DFT results

## fluorite TiO2 [Fm-3m]
PBEsol results
density: 4.865 g cm⁻³
mean nearest-neighbour distance: 2.069 Å
unit cell dimension a: 4.777 Å
shortest interatomic distance involving Ti: 2.069 Å
expt.: TiO2 (phase not stated): density = 4.2 g/cm³ (300 K)

## 3R-MoSSe, at p = 1 GPa
PBE+D3(BJ) results
unit cell dimension a: 3.206 Å
c lattice constant: 18.13 Å
density: 6.388 g cm⁻³
mean nearest-neighbour distance: 2.440 Å
shortest bond length from Se to its first coordination sphere: 2.521 Å
longest Se bond length in the first coordination shell: 2.521 Å

## LaYAl2O6 [I-42m], -4.5% uniaxial strain along [001]
PBEsol results
remark: doubtful
mh* (harmonic average over directions): 1.879 m_0

## Ta3NbC4 [Pmmm]
LDA results
DOS within ~0.4 eV of EF: 0.321 states/eV per atom

## Ga2SiTe [P3m1], +1% biaxial strain in the (0001) plane
LDA results
V/N: 25.6 Å³/atom

## Al2SeS, 2D sheet, strained +2% along both in-plane axes
r2SCAN results
ionisation energy: 6.09 eV

## NbMoS2Se2 [P-6m2]
MS2 results
theoretical electronic band gap: 0.00 eV

## Zr2TiSe6, 2D sheet
LDA results
mean nearest-neighbour distance: 2.565 Å
out-of-plane distance between the outermost atoms: 3.133 Å
unit cell dimension a: 6.248 Å
mean Ti-site bond distance (CN = 6): 2.544 Å

## Mn5NiSnGe [Amm2], -1.5% strain applied along the [001] axis
PBE results
theoretical electronic band gap: 0.00 eV

## Be3ZnO4 [Amm2], +0.75% uniaxial strain along [010]
GW (G0W0 from PBE) results
theoretical direct band gap: 5.886 eV

## HfZrO4 (hafnium zirconate) [P21]
MACE-MPA-0 (machine-learned potential) results
V/N: 12.0 Å³/atom

## SiO2 (silicon(IV) oxide) [P212121]
PBEsol results
remark: without LO-TO splitting
highest optical phonon frequency at Γ: 1184 cm^-1
expt.: SiO2 (rutile (stishovite), P42/mnm): highest zone-centre phonon = 967 cm⁻¹ (Raman scattering)

## MoZrN2 [P4/mmm]
RPBE results
V/N: 11.3 Å³/atom

## LiZnP (lithium zinc phosphide) [F-43m], (001) biaxial strain, ε = +1%
PBEsol results
V/N: 15.5 Å³/atom
expt.: unstrained LiZnP (F-43m): volume = 16.08 Å³/atom (diffraction)

## GeSSe [P3m1]
optB88-vdW results
K0: 37 GPa

## LaLiOS [P4/nmm]
PBE+D3(BJ) results
theoretical direct band gap: 3.171 eV

## TiNbSe2Te2 [Pm]
PBE results
unit cell dimension a: 6.273 Å
cell length b: 3.604 Å
c lattice constant: 7.108 Å
density: 5.728 g cm⁻³
mean nearest-neighbour distance: 2.644 Å
interaxial angle β in the conventional cell: 92.38 deg

## Ti2HfMoSi4 [Pmm2]
r²SCAN+rVV10 results
DOS within ~0.2 eV of EF: 0.565 states/eV per atom

## BaPbSn2O6 [P4/mmm]
HSE06@PBE results
theoretical direct band gap: 3.633 eV

## MgCdW2O8 [P2]
PBE results
remark: doubtful: it includes the strain energy of another functional's geometry
formation energy: -2.18 eV/atom

## ZrSnS2Se2, 2D sheet
r2SCAN results
remark: doubtful
electron affinity (EA): 6.25 eV

## K4ZnP2 [R-3m], in the K4CdP2 lattice
PBEsol results
remark: without LO-TO splitting
highest optical phonon frequency at Γ: 393 cm^-1
expt.: unstrained K4ZnP2 (R-3m): highest zone-centre phonon = 415 cm⁻¹ (powder, far-infrared absorption)

## SrYGaO4 [I4mm]
MACE-MPA-0+D3(BJ) (machine-learned potential) results
V/N: 12.7 Å³/atom

## CoWP [Pnma], (001) biaxial strain, ε = +3%
CHGNet 0.3.0 (machine-learned potential) results
remark: doubtful: it relaxed to a cell whose proportions differ from the given one's by over 8%
strain energy: 8.906 meV/atom
average of the two in-plane principal stresses (tension taken as positive): 3.861 GPa